DFT results

DFT (PBEsol) predicts that trigonal Zn2BeS2Se (P3m1) ((0001) plane strained biaxially by -1.5%) has a strain normal to the (0001) plane of 0.881 %.
DFT (PBEsol) gives tetragonal GaBP2 (P-4m2) (at 1.5 gigapascals) a lowest optical phonon at the zone centre (negative if imaginary) of 160.2 cm⁻¹, a mean lattice thermal conductivity at 300 K of 83.00 W/(m K), a lattice thermal conductivity across the c axis at 300 K of 92.46 W/(m K), a lattice thermal conductivity along the c axis at 300 K of 64.09 W/(m K) and a mean lattice thermal conductivity at 300 K with a single isotope of each element of 91.20 W/(m K).
WC gives rocksalt BaTe (-1.5% uniaxial deformation along [110]) a hole mass (harmonic mean over directions) of 0.367 m_e.
Measurements on unstrained CuPd (Pm-3m) find a resistivity of 5.48 μΩ cm (polycrystal, 295 K, resistometry). DFT (r2SCAN) gives beta-CuPd ((001) plane strained biaxially by +2.4%) a resistivity at 300 K of 3.9 μΩ cm.
When unstrained MgAl2C2 (P-3m1) is measured, the volume is 11.49 Å³/atom (298 K, diffraction). PBE+D3(BJ) gives T2-MgAl2C2 (P-3m1) (-1.6% biaxial strain in the (11-20) plane) a volume of 11.0 Å³ per atom.
DFT (PBEsol) predicts that rhombohedral ordered Mg0.5Zn0.5Se (R-3m) has a volume of 19.3 Å³ per atom.
WC predicts that TiNbRu2 (P4/mmm) has a density of states within about 0.2 eV of the Fermi level of 0.759 states/eV per atom and a mean Fermi velocity of 3.488 10⁵ m/s.
MACE-MPA-0 (machine-learned potential) gives half-Heusler PtHfGe (remark: without LO-TO splitting) a highest zone-center phonon frequency of 170 cm⁻¹.
PET-OMAD-S (machine-learned potential) gives tetragonal Al4CuTi (I4/mmm) a bulk modulus of 81 GPa.
Measurements on unstrained Ni2YB2C (I4/mmm) find a resistivity of 36 μΩ cm (single crystal, 300 K). DFT (PBEsol) gives tetragonal Ni2YB2C (I4/mmm) ((001) plane strained biaxially by -2%) a resistivity from phonons at 300 K (in the basal plane) of 31.66 μΩ cm, a resistivity from phonons at 300 K (along c) of 32.56 μΩ cm, an electron-phonon coupling constant λ of 0.787 and an electrons' mean free path at 300 K of 3.949 nm.
DFT (PBEsol) predicts that L11 PtCu (R-3m) (at 20 GPa) has a volume of 12.5 Å³ per atom.
As measured, unstrained MgCNi3 (Pm-3m) has a plasma energy of 2.11 eV (polycrystal, 300 K, Drude-Lorentz fit to infrared conductivity). DFT (PBEsol) gives perovskite MgCNi3 ((001) plane strained biaxially by -1%) a density of states within about 0.2 eV of the Fermi level of 0.858 states/eV per atom, a Drude plasma energy (mean over directions) of 3.397 eV, a Drude plasma energy (in the basal plane) of 3.408 eV, a Drude plasma energy (along c) of 3.375 eV, a resistivity times mean free path, ρλ (mean over directions) of 10.93 10⁻¹⁶ Ω m² and a resistivity times mean free path, ρλ (in the basal plane) of 10.95 10⁻¹⁶ Ω m².
In experiments on CdTe (F-43m), the volume is 34.01 Å³/atom (diffraction). DFT (PBEsol) gives zincblende CdTe (F-43m) a volume of 34.2 Å³ per atom.
GW (G0W0@PBEsol) gives trigonal AlBPSb (P3m1) a calculated band gap of 1.19 eV.
In experiments on Al0.5In0.5N (alloy, wurtzite, P63mc), the optical gap is 2.56 eV (film, sputtered on sapphire, degenerate n-type 10^20-10^21 cm-3, Burstein-Moss shifted). DFT (PBEsol) predicts that InAlN2 (R-3m) (+2% biaxial strain in the (0001) plane) has a calculated band gap of 1.60 eV.
DFT (PBEsol) gives Au2Bi (Fd-3m) (at 2 GPa) a density of states within about 0.2 eV of the Fermi level of 0.225 states/eV per atom, a shear modulus (Hill average) of 31.43 GPa, a Young's modulus (Hill average) of 87.44 GPa, an elastic constant C11 of 167.5 GPa, an elastic constant C12 of 116.8 GPa and an elastic constant C44 of 36.31 GPa.
DFT-LDA predicts that hexagonal KAs4O6Br (P6/mmm) (fixed KAs4O6Cl cell) (remark: doubtful) has a hole mass (harmonic mean over directions) of 1.357 m_e.
WC gives cubic AuMo (Pm-3m) a density of states within about 0.4 eV of the Fermi level of 1.378 states/eV per atom.
optB88-vdW predicts that rhombohedral Mo3Ti2 (R-3m) has a volume of 15.9 Å³ per atom.
Measurements on La2O3 (P-3m1) find a bulk modulus of 113 GPa (powder, high-pressure equation of state). PET-OMAD-S (machine-learned potential) gives A-type La2O3 (remark: doubtful: it relaxed to a cell whose proportions differ from the given one's by over 8%) a bulk modulus of 149 GPa.
DFT (PBEsol) predicts that tetragonal ordered In0.5Ga0.5N (P-4m2) has a lowest optical phonon at the zone centre (negative if imaginary) of 146.0 cm⁻¹, a mean lattice thermal conductivity at 300 K of 93.72 W/(m K), a lattice thermal conductivity across the c axis at 300 K of 102.4 W/(m K), a lattice thermal conductivity along the c axis at 300 K of 76.35 W/(m K) and a mean lattice thermal conductivity at 300 K with a single isotope of each element of 100.5 W/(m K).
DFT (PBEsol) predicts that cubic ordered Mg0.75Zn0.25O (Pm-3m) ((001) plane strained biaxially by -2%) has a bulk modulus of 182 GPa.
As measured, ZnO (hexagonal, P63mc) has an electron mass of 0.27 m_e (300 K). DFT (r2SCAN) gives B1 ZnO a mean electron effective mass of 0.21 electron masses.
DFT-LDA gives BeTiSi (P63/mmc) a density of states within about 0.2 eV of the Fermi level of 0.270 states/eV per atom, a shear modulus (Hill average) of 114.3 GPa, a Young's modulus (Hill average) of 274.1 GPa, an elastic constant C11 of 331.9 GPa, an elastic constant C12 of 77.18 GPa and an elastic constant C13 of 96.26 GPa.
DFT (PBEsol) predicts that cubic TaZr3C4 (Pm-3m) has a bulk modulus of 262 GPa.
DFT (PBEsol) predicts that Heusler AlAu2Sc has a volume of 17.2 Å³ per atom.
DFT (PBEsol) predicts that rhombohedral Y2Ni3S2 (R-3m) (remark: without LO-TO splitting) has a highest zone-center phonon frequency of 359 cm⁻¹.
When Li (Im-3m) is measured, the volume is 21.63 Å³/atom (293 K, diffraction). DFT (PBE) gives body-centered cubic Li a volume of 20.2 Å³ per atom.
DFT (PBEsol) gives cubic PbPdHf (F-43m) (remark: doubtful) a static dielectric constant of 26.1.
In the lab, Sc (P63/mmc) at ambient pressure shows a Young's modulus of 74 GPa and a C11 of 99.3 GPa (295 K, measured values compiled by Hearmon). In the lab, Sc (α, hcp, P63/mmc) at ambient pressure shows a shear modulus of 29.4 GPa (300 K). In the lab, Sc (α, hexagonal close-packed, P63/mmc) at ambient pressure shows a C12 of 45.7 GPa (single crystal, 293 K, adiabatic). DFT (PBEsol) gives α-Sc (at 6 gigapascals) a density of states within about 0.2 eV of the Fermi level of 1.739 states/eV per atom, a mean Fermi velocity of 2.742 10⁵ m/s, a shear modulus (Hill average) of 39.89 GPa, a Young's modulus (Hill average) of 102.0 GPa, an elastic constant C11 of 134.4 GPa and an elastic constant C12 of 54.60 GPa.
SevenNet-l3i5+D3(BJ) (machine-learned potential) predicts that trigonal HfSiC2 (P3m1) has an elastic constant C44 of 29.56 GPa, a Poisson's ratio (Hill average) of 0.386, a longitudinal speed of sound in a polycrystal of 5.554 km/s, a transverse speed of sound in a polycrystal of 2.395 km/s and an elastic Debye temperature of 340.1 K.
DFT (PBE) predicts that tetragonal ordered Mg0.5Hg0.5S (P-4m2) has a hole mass (harmonic mean over directions) of 0.360 m_e.